| formula | space group | system | theory | volume [Å³ per atom] | measured |
|---|---|---|---|---|---|
| AlCNS₂ | C2/m | - | r2SCAN+rVV10 | 19 | - |
| AsHNiSc | P3m1 | - | DFT (PBE) | 13 | - |
| Ag3BO3 | R32 | - | DFT (r2SCAN) | 13 | volume 13.59 Å³/atom (diffraction) |
| Zr3Pd4As4 | I-42m | - | r2SCAN+rVV10 | 20 | - |
| lanthanum ditelluride (LaTe₂) | P2₁/c | - | DFT (r2SCAN) | 33 | LaTe2 (P4/nmm): volume 31.74 Å³/atom (diffraction) |
| Hf-Ni-Be compound HfNiBe | P6̄m2 | - | DFT-LDA | 13 | - |
| KCu₈Se₈ (potassium copper selenide) | Cmmm | - | r2SCAN+rVV10 | 21 | - |
| Li₄Bi₂Te (lithium bismuth telluride) | Fmmm | - | optB86b-vdW | 25 | - |
| Cs₁₁F₁₁Hg₄Te₄ | R3m | - | rev-vdW-DF2 | 30 | - |
| Ca-Pd-Be compound CaPd₃Be | Pm3̄m | - | DFT (r2SCAN) | 16 | - |
| AsCs₈F₂₁Hf₄ | P321 | - | DFT (r2SCAN) | 22 | - |
| K₂NiTe₄ (potassium nickel telluride) | I4/m | - | r2SCAN+rVV10 | 35 | - |
| K2HfCl6 | P21/c | - | DFT (r2SCAN) | 29 | - |
| caesium cadmium nitrite (CsCd(NO₂)₃) | R3 | - | DFT (r2SCAN) | 15 | volume 14.77 Å³/atom (diffraction) |
| NiTa2Se5 | Cmcm | - | r2SCAN+rVV10 | 22 | - |
| NaLi₂NbSe₄ (sodium lithium niobium selenide) | P1̄ | - | r2SCAN+rVV10 | 22 | - |
| rocksalt scandium monoarsenide | - | - | hybrid DFT (HSE06) | 20 | volume 20.39 Å³/atom (diffraction) |
| Cs₂O₄SiZn | I4̄ | - | DFT-LDA | 16 | - |
| Pb2O3 | R-3 | - | DFT (r2SCAN) | 18 | Pb2O3 (P21/c): volume 15.28 Å³/atom (diffraction) |
| C₂PbSc₄TlY₂ | I4/mmm | - | DFT (r2SCAN) | 20 | - |
| InAlSe3 | R3m | - | DFT (r2SCAN) | 26 | - |
| lithium cesium tungstate (CsLiWO₄) | P2₁3 | treated as non-magnetic | DFT (r2SCAN) | 21 | - |
| caesium dihydrogen phosphate (CsH₂PO₄) | Fdd2 | - | r2SCAN+rVV10 | 14 | CsH2PO4 (P21/m): volume 14.67 Å³/atom (diffraction) |
| mercuric bromoiodide (HgIBr) | Pmmn | - | r2SCAN+rVV10 | 36 | - |